DFT results

At the AM05 level, HfTa3C4 [Pm-3m] shows a B_0 of 328 GPa.
At the DFT (PBEsol) level, Zr [Fm3̄m, cubic] shows a B_0 of 96 GPa. Experiment gives Zr (hcp (alpha), P63/mmc) a bulk modulus of 92 GPa (300 K, XRD P-V-T data).